* 1T-Li₂NiO₂: DFT (r2SCAN) average volume per atom 8 Å^3/atom; vs measured: Li2NiO2 (Immm): volume = 9.39 Å³/atom (diffraction)
* C₄HfSiZr₂ (P3m1, No. 156), under biaxial strain of +0.75% in the (11-20) plane: DFT (PBEsol) calculated direct gap E_g,dir 0.892 eV
* Ag₃Au (P-6m2, No. 187): MS-PBEl average volume per atom 17 Å^3/atom
* C₃NbVW (I4mm, No. 107), +1.5% uniaxial deformation along [100]: vdW-DF-C09 electronic DOS in a window of about ±0.2 eV centered on the Fermi energy 0.474 states/eV per atom
* As₅In₆Sb (Cm, No. 8): DFT (r2SCAN) (remark: without LO-TO splitting) ω_max(Γ) 248 1/cm
* BiSc₃SeTe₅ (Cm, No. 8), under biaxial strain of +1% in the (100) plane: hybrid DFT (HSE06) calculated direct gap E_g,dir 1.380 eV
* MgTe (R-3m, No. 166), under biaxial strain of +0.5% in the (0001) plane: rev-vdW-DF2 average volume per atom 33 Å^3/atom; vs measured: unstrained MgTe (P63mc): volume = 33.00 Å³/atom (diffraction)
* HITeZr (R3m, No. 160): DFT (r2SCAN) (remark: doubtful: it includes the strain energy of another functional's geometry) formation energy per atom -1.0 eV atom⁻¹
* zinc-blende AsGa, +2.25% shear deformation between [110] and [001]: DFT (PBEsol) calculated direct gap E_g,dir 0.326 eV; vs measured: unstrained AsGa (F-43m): band gap = 1.43 eV (bulk)
* AgMo₃ (Cmmm, No. 65): DFT (LDA) (remark: without LO-TO splitting) ω_max(Γ) 256 1/cm
* gamma-GaSe (R3m): MVS calculated energy band gap 1.9 eV; vs measured: band gap = 2.1 eV (Photoluminescence)
* MgRh₄Sc (F-43m, No. 216), same cell size and shape as MgLaRh₄: DFT (r2SCAN) mean nearest-neighbour distance 2.801 Å, Sc-site bond length averaged over the 16 nearest neighbours 3.143 Å
* zinc-blende InSb (F-43m, No. 216), -1% uniaxial deformation along [110]: DFT (PBEsol) (remark: without LO-TO splitting) ω_max(Γ) 175 1/cm; vs measured: unstrained InSb (zincblende, F-43m): highest zone-centre phonon = 179.6 cm⁻¹ (300 K, polarized micro-Raman)
* ClCs₃F₂ (P-3m1, No. 164): DFT (r2SCAN) (remark: doubtful) harmonic mean of the directional hole effective masses 4.216 m₀
* CoMnNiPt (Pmmm, No. 47), +1.5% biaxial (001) strain at constant perpendicular cell length: DFT (PBEsol) total magnetic moment per atom 1.1 Bohr magnetons per atom
* Heusler Co₂FeSi, under biaxial strain of +2.25% in the (001) plane: WC total magnetic moment per atom 1.3 Bohr magnetons per atom; vs measured: unstrained Co2FeSi (Fm-3m): saturation moment per atom = 1.49 μB
* CaLa₂O₄ (Fd-3m, No. 227): hybrid DFT (HSE06) electron effective mass m* 0.79 m₀
* BaO₃Sn₂ (Imma, No. 74): hybrid DFT (HSE06) calculated energy band gap 1.3 eV
* Cl₃F (Cmc2₁, No. 36), at p = 8 GPa: rVV10 (remark: without LO-TO splitting) ω_max(Γ) 425 1/cm
* AsBrTe (P3m1, No. 156): PBE0 calculated direct gap E_g,dir 2.307 eV
* Ga₃SSbSe₄Te (Cm, No. 8): DFT (PBEsol) formation energy per atom -0.4 eV atom⁻¹
* Mg2Sc2MoWO8 (C2/m), +1.5% uniaxial strain along [010], other dimensions held: r2SCAN+D3(BJ)-ATM (remark: not the ground state) total magnetic moment per atom 0.0 Bohr magnetons per atom
* Al₂BeSeTe₃ (P1, No. 1), -3% uniaxial deformation along [100]: DFT (r2SCAN) a 5.590 Å, unit-cell parameter b 5.844 Å, c 7.061 Å, density 4.572 g/cm³, mean nearest-neighbour distance 2.404 Å, minimum first-shell distance around Te 2.464 Å
* NiAs-type PtSn, under biaxial strain of -0.8% in the (11-20) plane: DFT (PBEsol) calculated energy band gap 0.0 eV; vs measured: unstrained PtSn (B8_1, P63/mmc): band gap = 0 eV (a metal, no gap)
* S₂Sb₂Te (R3m, No. 160): r2SCAN+rVV10 formation energy per atom -0.3 eV atom⁻¹
* AuBaSb (I4₁md, No. 109): DFT (PBEsol) electronic DOS in a window of about ±0.4 eV centered on the Fermi energy 0.327 states/eV per atom
* NiSiZr₄ (I422, No. 97): vdW-DF3-opt2 average volume per atom 19 Å^3/atom
* AlGaS₂Se (Cm, No. 8), -1.2% uniaxial deformation along [010]: PET-OMAD-S (machine-learned potential) ΔE vs. the undeformed cell 0.843 meV atom⁻¹, axial stress under uniaxial loading (tensile positive) -1.050 GPa
* 9R perovskite BaO₃Si, -3% uniaxial deformation along [1-100]: DFT (PBEsol) lowest zone-center optical phonon frequency (negative if imaginary) 106.8 1/cm, average high-frequency dielectric constant 3.991, n_∞ (orientational average) 1.998; vs measured: unstrained BaO3Si (amorphous): refractive index = 1.646 (at 589 nm)
* BeCsP (P-6m2, No. 187): HLE17 (remark: doubtful) electron effective mass m* 0.55 m₀
* Nb2CSi (P63/mmc): revTPSS electronic DOS in a window of about ±0.2 eV centered on the Fermi energy 0.344 states/eV per atom
* Sc₂Y (P6/mmm, No. 191): HISS electronic DOS in a window of about ±0.2 eV centered on the Fermi energy 1.240 states/eV per atom, average v_F 2.801 10⁵ m/s